DFT results

| crystal | symmetry | system | method | calculated band gap [eV] | measured |
|---|---|---|---|---|---|
| ScAg4(110) surface | #87 | 4.6 Å thick film | HSE03 | 0.00 | - |
| Ga5P3As2 | C2 | (100) surface, 8.7 Å film | HSE06@PBE | 1.53 | bulk GaAs0.4P0.6 (alloy, F-43m): band gap 2.1 eV (300 K) |
| BeHg3Te3S | #160 | - | HSE06 hybrid DFT | 1.03 | - |
| La5As4S(110) surface | #139 | 6.1 Å thick film | r2SCAN+D4 | 0.00 | - |
| ordered K0.5Na0.5NbO3 | #123 | - | TASK | 2.45 | - |
| ordered AgFeRh4Al1.5Ga0.5 | #139 | - | DFT (PBEsol) | 0.00 | - |
| CdTe(101) surface | #136 | 11.9 Å thick film | HSE12+SOC | 2.23 | bulk CdTe (phase not stated): band gap 1.44 eV (300 K, direct; zincblende and wurtzite not distinguished) |
| V2Pt3(110) surface | #139 | 7.6 Å thick film | r2SCAN meta-GGA | 0.00 | - |
| BeZnGe2As4(100) surface | #121 | 11.1 Å thick film | HISS | 0.19 | - |
| ordered LaRuIrAs1.5P0.5 | #5 | - | HISS | 0.00 | - |
| Pb3CdS4 | Imm2 | (100) surface, 8.1 Å film | optB88-vdW | 1.44 | - |
| Pt3Ni | - | (100) film, about 8 Å thick | HSE06 hybrid DFT | 0.00 | - |